{"compound": "AgAlTe2", "space_group": "I-42d", "system": "-1.6% biaxial strain in the (110) plane", "method": "MACE-MPA-0+D3(BJ) (machine-learned potential)", "average volume per atom [Å^3/atom]": 30, "measured": "unstrained AgAlTe2 (I-42d): volume = 29.31 Å³/atom (diffraction)"}
{"compound": "rhombohedral Rb₃K₃TeS₂Se₃", "space_group": "R3", "system": "under uniaxial strain of +1.5% in the [11̄00] direction", "method": "AM05", "calculated bandgap [eV]": 0.9}
{"compound": "rhombohedral Mo₃TeS₈", "space_group": "R3̄m", "method": "rVV10", "N(E) within ~0.4 eV of EF [states/eV per atom]": 0.613, "spin polarization near the Fermi level [%]": 14.24, "maximum zone-centre vibrational frequency of the computational cell [cm^-1]": 330.9, "largest local magnetic moment (spin contribution) [μB]": 0.601}
{"compound": "orthorhombic ScIn₃O₆", "space_group": "Pmn2₁", "method": "vdW-DF2", "calculated bandgap [eV]": 0.8}
{"compound": "monoclinic Ba₆SSe₃Te₂", "space_group": "C2/m", "method": "EV93", "remark": "doubtful", "electron band mass [mₑ]": 0.46}
{"compound": "AgInCl4", "space_group": "I-4", "method": "DFT-PBEsol", "incompressibility [GPa]": 4}
{"compound": "Ca3Ga2O6", "space_group": "I4/mmm", "method": "r2SCAN+D3(BJ)-ATM", "hole effective mass (harmonic mean over directions) [mₑ]": 1.070}
{"compound": "Rb2BaCd2O4", "space_group": "C2/m", "method": "DFT-PBEsol", "incompressibility [GPa]": 45}